formula, space group, system, functional, computed widest DOS gap near the Fermi level EF [eV], computed E_gap (HOMO-LUMO) [eV], measured
Zn2MgO3, "Cm, #8", "neutral missing magnesium atom (v_{Mg}) (site 1 of 2), 36-atom supercell", PBEsol+D3, 1.635, 0.000, "Zn2MgO3 (alloy, P63mc): band gap = 3.99 eV (film, optical transmission)"
GeBi2Te4, -, "neutral missing tellurium atom (v_{Te}) (3-fold site) in a sheet, 28-atom supercell", PBE, 0.501, 0.501, -
GeSi3O8, C2, "Al substituting for Si (site 1 of 2), 1 in 6", revTPSS, 4.834, 0.065, -
ordered MoS1.5Se0.5, "R3m, #160", "gallium incorporated on the molybdenum sublattice (Ga_{Mo}) (next to 6 S), 1 out of 8", PBE+D3(BJ), 0.676, 0.000, "MoS1.5Se0.5 (alloy, P63/mmc): optical gap = 1.79 eV (1 layer, photoluminescence)"
stishovite (SiO2), P42/mnm, "neutral O vacancy, 24-atom cell", HSE06+D4, 4.973, 4.973, "undoped SiO2 (P42/mnm): optical gap = 8.75 eV (single crystal, 290 K, optical absorption threshold)"
YSi2NbO8, "I-4, #82", "phosphorus incorporated on the oxygen sublattice (P_{O}) (site 1 of 2), 1 out of 16", AM05, 1.369, 0.101, -
ordered Sb2S0.5SeTe1.5, -, "neutral antisite tellurium on the selenium sublattice (Te_{Se}) (6-fold site) in a sheet, 20-atom supercell", HSE06@PBE, 1.042, 1.042, -
ZnSiN2, "R3m, #160", biaxially strained by +0.8% in the ordered crystal's own (0001) plane, PBE+D4, 0.616, 0.616, -